First-principles data

compound, space group, system, theory, remark, result, lab value
monoclinic ordered GaTe0.25Se0.5S0.25, Pm, -, EV93, -, calculated smallest direct gap 1.321 eV, -
trigonal VTi5C6, P-3m1, -, PBEsol, -, density of states within about 0.4 eV of the Fermi level 0.237 states/eV per atom; shear modulus (Hill average) 199.7 GPa; Young's modulus (Hill average) 483.2 GPa; elastic constant C11 538.5 GPa; elastic constant C12 136.4 GPa; elastic constant C13 156.4 GPa, -
tetragonal CuMoTi, P4/nmm, under biaxial strain of +0.75% in the (100) plane, AM05, -, calculated band gap 0.00 eV, -
hexagonal Ga2Zn4ZrSc, P-6m2, -, MACE-MPA-0 (machine-learned potential), without LO-TO splitting, top optical phonon 219 cm⁻¹, -
tetragonal BeLiAs, P4/nmm, "ε_biax = +3% in the (100) plane, all other strains zero", HSE06@PBE, -, calculated smallest direct gap 1.764 eV, -
tetragonal AuMgBa, P4/nmm, -, WC, doubtful: it relaxed to a cell whose proportions differ from the given one's by over 8%, volume 28.1 Å³ per atom, -
rhombohedral Sn2Pb3Se5, R-3m, -, MS-B86bl, -, calculated band gap 0.00 eV, -
BaPtBiO6, P312, "+1% uniaxial strain along [11-20], other dimensions held", MACE-MPA-0 (machine-learned potential), without LO-TO splitting, top optical phonon 560 cm⁻¹, -
C15 Pt2La, -, -, HSE06, -, volume 19.8 Å³ per atom, volume = 19.63 Å³/atom (diffraction)
monoclinic AlSc2N3, C2/m, keeping the Sc2GaN3 lattice, PET-OMAD-S (machine-learned potential), without LO-TO splitting, top optical phonon 716 cm⁻¹, -
monoclinic Ag2RhCoTe8, C2/m, -, HSE06, -, density of states within about 0.4 eV of the Fermi level 0.256 states/eV per atom; highest zone-centre vibration of the computed cell 257.8 cm⁻¹; energy of mixing from RhAgTe4 and CoAgTe4 in the P2/m structure -1.701 meV/atom, -
fcc Ag, -, uniaxially strained by +0.8% along [111], CHGNet 0.3.0 (machine-learned potential), -, "energy relative to the unstrained cell 0.267 meV/atom; uniaxial stress, positive in tension 0.590 GPa", -